Calculated properties

When Hf3Nb3C5 (Cm) (-1% biaxial strain in the (100) plane) is calculated with DFT (PBE), the volume is 12.8 Å³/atom. We ran CHGNet 0.3.0+D3(BJ) (machine-learned potential) on tetragonal CoZnTe₂ (P4̄m2) and found that its volume is 24.5 Å³/atom. As measured, RbBr (Fm-3m) has a volume of 40.65 Å³/atom (diffraction). We ran PET-MAD-S 1.6 (machine-learned potential) on B2 RbBr and found that its volume is 35.5 Å³/atom. When unstrained ZrB2 (P6/mmm) is measured, the volume is 10.18 Å³/atom (diffraction). When AlB2-type ZrB₂ (uniaxially strained by +1.2% along [112̄0]) is calculated with PET-OMat-S (machine-learned potential), the volume is 10.4 Å³/atom. We ran DFT-LDA on WMoS4 (P-6m2) and found that its volume is 17.0 Å³/atom. Experiment gives unstrained HfO2 (P21/c) a volume of 11.53 Å³/atom (diffraction). When anatase HfO₂ (biaxially strained by -1% in the (001) plane) is calculated with PET-OMAD-S (machine-learned potential), the volume is 13.7 Å³/atom. We ran PBE+U on tetragonal ordered SrZr₀.₅Ti₀.₅O₃ (I4/m) and found that its volume is 13.2 Å³/atom. When tetragonal SrLaGaO₄ (I4mm) (biaxially strained by -0.5% in the (100) plane) is calculated with PET-MAD-S 1.6 (machine-learned potential), the volume is 13.2 Å³/atom. We ran Stillinger-Weber (force field) on trigonal ordered ZnS₀.₇₅Se₀.₂₅ (P3m1) (biaxially strained by +2% in the (0001) plane) and found that its volume is 21.0 Å³/atom. When orthorhombic W₂VCrN₄ (Pmm2) (uniaxially strained by +2% along [100]) is calculated with DFT (PBE), the volume is 9.5 Å³/atom. As measured, unstrained InN (P63mc) has a volume of 15.39 Å³/atom (diffraction). We ran PET-OMAD-S (machine-learned potential) on InN (biaxially strained by -0.75% in the (0001) plane) and found that its volume is 15.4 Å³/atom. When trigonal CuSbSe₂ (P3m1) is calculated with DFT (PBEsol), the volume is 25.0 Å³/atom.